First-principles data

| Crystal | Space group | Case | experiment | Functional | Remark | Computed bandgap [eV] |
|---|---|---|---|---|---|---|
| CdMgSTe | R3m, rhombohedral | - | - | LDA | - | 0.50 |
| inverse spinel cadmium stannate | Imma, orthorhombic | - | - | r²SCAN | - | 0.79 |
| cubic lanthanum aluminate | Pm-3m, cubic | - | LaAlO3 (rhombohedral perovskite, R-3c): band gap 5.5 eV (single crystal, 300 K, VUV optical absorption) | r²SCAN | - | 4.01 |
| Sr2TiSnO6 | Fm-3m | at 6 GPa | - | HSE06 | - | 4.89 |
| corundum-type titanium(III) oxide | R-3c, rhombohedral | +1% [11-20] uniaxial strain | unstrained Ti2O3 (corundum, R-3c): band gap 0.1 eV (approximate, low-temperature insulating phase) | GFN1-xTB (tight binding) | - | 0.00 |
| Zn2SSe | P-4m2, tetragonal | - | - | HSEsol | - | 2.49 |
| cristobalite-type boron phosphate | I-4, tetragonal | - | - | HSE06@PBE | - | 9.57 |
| ZnF2 | Fm-3m | - | ZnF2 (P42/mnm): band gap 7.0 eV | PBEsol | - | 3.20 |
| magnesium silicon nitride | P-6m2, hexagonal | - | MgSiN2 (wurtzite-type superstructure, orthorhombic, Pna21): band gap 5.6 eV (powder, X-ray absorption and emission spectroscopy) | r²SCAN | - | 0.59 |
| InLiO | P4/mmm, tetragonal | (001) plane strained biaxially by +0.5% | - | r²SCAN | - | 0.00 |
| Ga3AlAs3Sb | P3m1, trigonal | - | - | WC | - | 0.00 |
| Ca6SnGeO2 | P4/mmm | +1.2% biaxial strain in the (001) plane | - | PBE | - | 0.00 |
| yttrium niobate | P-4m2, tetragonal | at 5 gigapascals | YNbO4 (C2/c) at ambient pressure: optical gap 4.3 eV (luminescence excitation spectrum) | PBEsol | - | 1.63 |
| MoIr3 | Pm-3m, cubic | - | - | PBE | - | 0.00 |
| w-BN | P63mc | - | BN (phase not stated): band gap 6.4 eV (300 K, indirect) | GW (G0W0@PBE) | - | 6.89 |
| Mn2PdCo | Pmmm | - | - | PBE | not the ground state | 0.00 |
| CaZnSeTe | P3m1 | - | - | GW (G0W0@PBE) | - | 2.47 |
| Hf2WMo2C5 | R-3m | - | - | PBEsol | - | 0.00 |
| Y2ScAlN4 | P2/m, monoclinic | - | - | HSE03 | - | 1.04 |
| yttrium scandate | P3m1, trigonal | - | YScO3 (amorphous): band gap 6.0 eV (film) | HSE06 | - | 5.27 |
| AlInN2 | P3m1, trigonal | - | Al0.5In0.5N (alloy, wurtzite, P63mc): optical gap 2.56 eV (film, sputtered on sapphire, degenerate n-type 10^20-10^21 cm-3, Burstein-Moss shifted) | GW (G0W0@PBE) | - | 1.80 |
| Zr3AlC2 | P63/mmc, hexagonal | with the lattice vectors of Nb3AlC2 | - | PBEsol+SOC | - | 0.00 |
| Mg3Zn3In4N8 | C2, monoclinic | - | - | r²SCAN | - | 0.31 |
| PtNi5 | Cmmm, orthorhombic | -1% [001] uniaxial strain | - | BLYP | - | 0.00 |
| aluminum phosphate | I-4, tetragonal | +2.4% [110] uniaxial strain, lateral dimensions fixed | unstrained AlPO4 (phase not stated): optical gap 8.1 eV | HSE06@PBE | - | 7.47 |
| Sc3GaAlN5 | R3m, rhombohedral | - | - | LDA | - | 0.62 |
| wurtzite aluminum antimonide | - | (0001) plane strained biaxially by +1.5% | unstrained AlSb (F-43m): band gap 1.6 eV | PBE0 | - | 1.99 |
| ZrTi2NbSi8 | Pm, monoclinic | - | - | PBE | - | 0.00 |
| kesterite-type copper zinc germanium selenide | - | (100)-plane biaxial strain: -4.5%, cell clamped out of plane | unstrained Cu2ZnGeSe4 (I-4): band gap 1.38 eV (powder, diffuse reflectance) | HSE06 | - | 1.30 |
| Ge2SSe | Amm2, orthorhombic | at 1 gigapascals | Ge2SSe (alloy, Pnma) at ambient pressure: band gap 1.38 eV (polarised absorption and photoreflectance) | PBE0@PBE | - | 1.64 |
| polydymite (trinickel tetrasulfide) | - | -1.5% [111] uniaxial strain | - | optB88-vdW | - | 0.00 |
| Ga4TeSeS2 | P3m1, trigonal | - | - | HSE06 | - | 0.87 |